Q: What does PBEsol give for Ti2CGe MAX phase (P63/mmc, no. 194)?
A: The atomic volume is 13.0 Å3/atom.

Q: What does PBE give for PZT 50/50 (R3m, no. 160)?
A: The atomic volume is 13.9 Å3/atom.

Q: What does PET-MAD-S 1.6 (machine-learned potential) give for Al1 B4 N5 (R3m, no. 160) (-2% biaxial strain in the (10-10) plane)?
A: The atomic volume is 6.5 Å3/atom.

Task: estimate the MACE-MPA-0 (machine-learned potential) result for CoRuCu (P3m1).
Answer: atomic volume 12.5 Å3/atom

Task: estimate the PET-OMat-S (machine-learned potential) result for In1 La1 Li2 (Fm-3m, no. 225).
Answer: atomic volume 22.6 Å3/atom

Q: What does r2SCAN give for HgZnSeTe (R3m) (+2% uniaxial strain along [11-20])?
A: The atomic volume is 29.1 Å3/atom.

Q: What does PET-OMat-S (machine-learned potential) give for Mn5 Nb5 Si6 (P31m, no. 157) (at 2 GPa)?
A: The atomic volume is 14.3 Å3/atom.

Task: estimate the LDA result for strontium titanium oxide (R3m, no. 160).
Answer: atomic volume 11.5 Å3/atom
As measured, SrTiO3 (Pm-3m) has a volume of 11.91 Å³/atom (diffraction).

Task: estimate the LDA result for rock-salt scandium mononitride (Fm-3m, no. 225).
Answer: atomic volume 10.9 Å3/atom
As measured, ScN (Fm-3m) has a volume of 10.94 Å³/atom (diffraction).

Task: estimate the SevenNet-0+D3(BJ) (machine-learned potential) result for ordered Cd0.2Hg0.8Se (I-4m2, no. 119).
Answer: atomic volume 29.4 Å3/atom

Q: What does LDA give for indium monosulfide (R3m, no. 160)?
A: The atomic volume is 25.0 Å3/atom.
Experimentally, InS (Pnnm) has a volume of 23.29 Å³/atom (diffraction).

Q: What does PET-OMat-S (machine-learned potential) give for Cd3ZnS2Se2 (R3m) (-1.5% biaxial strain in the (11-20) plane)?
A: The atomic volume is 26.0 Å3/atom.

Q: What does PBEsol give for SiSb (P-6m2)?
A: The atomic volume is 21.3 Å3/atom.

Q: What does PBE give for Ge6 W1 Zr2 (C222, no. 21)?
A: The atomic volume is 17.4 Å3/atom.

Q: What does PBEsol give for Pb3 Se1 Te2 (C2/m, no. 12)?
A: The atomic volume is 31.6 Å3/atom.

Q: What does r2SCAN+rVV10 give for ordered WSe0.5Te1.5 (P3m1, no. 156)?
A: The atomic volume is 24.3 Å3/atom.